First-principles data

Crystal	Space group	Method	Result	observed
magnesium indium selenide	R-3m	r²SCAN	mean electron effective mass 0.15 m_e	-
NaCl-type strontium sulfide	-	r²SCAN	volume 27.6 Å³/atom	volume = 27.14 Å³/atom (diffraction)
NaCd₂SbTe	P3m1	r²SCAN	calculated band gap 0.39 eV	-
ScAlNb₂N₄	P-3m1	HSE06	calculated band gap 0.93 eV	-
In₂ZrSi₃O₉	P6₃/m	r²SCAN	mean electron effective mass 1.05 m_e	-
CsKCdPb	P2₁/m	r²SCAN	formation energy -0.28 eV/atom	-
Ni₂TaTe₂	C2/m	r²SCAN+rVV10	spin polarisation of the current, negative for the minority spin 0.0 %; root-mean-square Fermi velocity 3.04 10⁵ m/s; lowest plasma frequency of any direction 1.62 eV; resistivity times mean free path 22.8 10⁻¹⁶ Ω m²; resistivity times mean free path, along the best axis 13.7 10⁻¹⁶ Ω m²; resistivity times mean free path, along the worst axis 51.7 10⁻¹⁶ Ω m²	-
AgTmTe₂	P-3m1	strained cells' stresses (PBEsol)	longitudinal modulus, as AMSET was given it 90 GPa	-
KNa₂Li(SO₄)₂	P-3	r²SCAN, of the electrons alone, at long wavelengths	refractive index 1.529; birefringence 0.006	-
Pd₃Ti₂Te₄	Cm	PBEsol	formation energy -0.56 eV/atom	-
YMgHgCd	F-43m	r²SCAN	phonon-limited resistivity at 300 K along the best direction in r2SCAN 11.71 μΩ cm; ratio of the highest to the lowest resistivity by direction in r2SCAN 1; phonon-limited resistivity at 77 K by Ziman's formula in r2SCAN 2.41 μΩ cm; rise of the phonon-limited resistivity with temperature at 300 K in r2SCAN 0.35 % per K; Drude lifetime of the electrons at 300 K in r2SCAN 13.7 fs; plasma energy in r2SCAN 5.53 eV	-
BaPdH3	I4/mcm	r²SCAN	net magnetic moment 0.00 μB/atom	-
Y₂PSe	P4/mmm	r²SCAN	phonon-limited resistivity at 300 K 17.3 μΩ cm	-
KBiTi₂O₆	P4mm	r²SCAN	formation energy -2.66 eV/atom	-
LiCaN	Pnma	r²SCAN	volume 14.1 Å³/atom	-
Ruddlesden-Popper barium orthoplumbate	-	an independent-particle absorption spectrum (r²SCAN, shifted to r²SCAN+rVV10's gap)	calculated height of the onset of absorption above the band gap 0.54 eV	-